ErTl3 (Pm-3m): calculated and measured properties

### Volume
| source | value | notes |
|---|---|---|
| experiment | 25.32 Å³/atom | diffraction |
| PBEsol+U | 26.38 Å³/atom | calculated |
| DFT-r2SCAN | 26.03 Å³/atom | calculated |
| MACE-MPA-0 (machine-learned potential) | 26.95 Å³/atom | calculated |
| DFT-PBE | 27.01 Å³/atom | calculated |
| DFT-PBEsol | 26.02 Å³/atom | calculated |

### Lattice constant a
| source | value | notes |
|---|---|---|
| experiment | 4.659 Å | ordered Cu3Au type |
| experiment | 4.661 Å | diffraction |
| DFT-PBEsol | 4.704 Å | calculated |